DFT results

| compound | symmetry | functional | result | observed |
|---|---|---|---|---|
| orthorhombic Ba2SiH | Pmn21 | r²SCAN | heat of formation -0.39 eV/atom | - |
| hexagonal CsCoH3 | P63/mmc | r²SCAN | calculated E_gap 0.00 eV | - |
| MnCuGe | Pnma | r²SCAN | maximum local moment m_max 3.75 μB; saturation magnetization 0.00 T; modulus of the electron spin polarization P(E_F) 0.0 %; magnetic energy difference ΔE = E_other − E_FM (lowest-energy other order) -46 meV per magnetic atom | - |
| monoclinic Li3Ni2SbO6 | C2/m | r2SCAN+U | density ρ 5.26 g/cm³; decomposition energy ΔE_d (compound minus competing phases) -28 meV/atom | - |
| tetragonal MgMnF4 | I41md | r²SCAN | calculated direct gap E_g^dir 3.57 eV | - |
| orthorhombic GdHgSb2 | C2221 | r²SCAN | volume per atom 27.4 Å³ per atom | - |
| orthorhombic MgB2O4 | Pbcn | PBE0 | heat of formation -2.60 eV/atom | - |
| orthorhombic CuFeO(AsO4) | Pnnm | r²SCAN | volume per atom 13.3 Å³ per atom | - |
| tetragonal ZnAl2SnN4 | I-42m | r²SCAN | volume per atom 11.8 Å³ per atom | - |
| rhombohedral BaPt(BO3)2 | R-3 | r2SCAN+rVV10 | heat of formation -2.23 eV/atom | - |
| rhombohedral SrFeO3 | R-3m | r²SCAN | volume per atom 11.7 Å³ per atom | - |
| cubic GdPb3 | Pm-3m | PBE | heat of formation -0.34 eV/atom | formation enthalpy -42.88 kcal/mol (AuCu3 type, 298 K, DTA) |
| rhombohedral ScC6 | R-3m | r²SCAN | volume per atom 9.2 Å³ per atom | - |
| tetragonal Ag2FeCl4 | I-42m | r2SCAN+U+rVV10 | heat of formation -0.78 eV/atom | - |
| monoclinic Rb10Cd3O8 | Cm | r²SCAN | density ρ 4.70 g/cm³; cohesive energy 2.74 eV/atom | - |
| rhombohedral KMgI3 | R-3 | HSE06 | calculated direct gap E_g^dir 4.58 eV | - |
| hexagonal BaPd2Pb3 | P6/mmm | r²SCAN | density ρ 9.96 g/cm³; cohesive energy 3.52 eV/atom; density of states at the Fermi level 0.53 per eV per atom | - |
| tetragonal RbZn4P3 | P4/mmm | LAK | volume per atom 21.3 Å³ per atom | volume 20.74 Å³/atom (200 K, diffraction) |
| cubic KCaAs | F-43m | r2SCAN+rVV10 | volume per atom 29.1 Å³ per atom | - |
| rhombohedral V3Cr2Al2C3 | R-3m | r²SCAN | density ρ 5.11 g/cm³; decomposition energy ΔE_d (compound minus competing phases) 49 meV/atom; cohesive energy 5.51 eV/atom; density of states at the Fermi level 0.57 per eV per atom | - |
| CuCN | R3m | HSE06 | calculated E_gap 4.59 eV | - |
| tetragonal Rb2KMgCl5 | P4/mmm | r2SCAN+rVV10 | heat of formation -2.28 eV/atom | - |
| triclinic AgTcCl6 | P-1 | r2SCAN+rVV10 | maximum local moment m_max 1.65 μB; saturation magnetization 0.13 T; modulus of the electron spin polarization P(E_F) 100 %; magnetic energy difference ΔE = E_other − E_FM (lowest-energy other order) 12.8 meV per magnetic atom | - |
| chalcopyrite CuBSe2 | - | HSEsol | heat of formation -0.27 eV/atom | - |
| triclinic NiMn2Cl6 | P-1 | PBE | heat of formation -0.92 eV/atom | - |
| rhombohedral BaPb(BO3)2 | R-3 | r2SCAN+rVV10 | volume per atom 13.6 Å³ per atom | - |
| tetragonal CrS | I4/m | r2SCAN+rVV10 | volume per atom 17.0 Å³ per atom | CrS (P63/mmc): volume 14.81 Å³/atom (diffraction) |
| trigonal La2GeCl2 | P-3m1 | PBE | magnetic moment 0.00 μB per atom | - |
| tetragonal KIrBi4 | I4/mcm | r²SCAN | density ρ 9.27 g/cm³; cohesive energy 2.97 eV/atom; density of states at the Fermi level 0.24 per eV per atom | - |
| HfNi4As2 | P42/mnm | r²SCAN | density ρ 10.26 g/cm³; decomposition energy ΔE_d (compound minus competing phases) 12 meV/atom; cohesive energy 4.89 eV/atom; density of states at the Fermi level 0.77 per eV per atom | - |
| hexagonal TaRuB | P-62m | r²SCAN | heat of formation -0.62 eV/atom | - |
| CsIO4 | I41/a | DD-RSH-CAM with spin-orbit coupling | calculated E_gap 8.00 eV | - |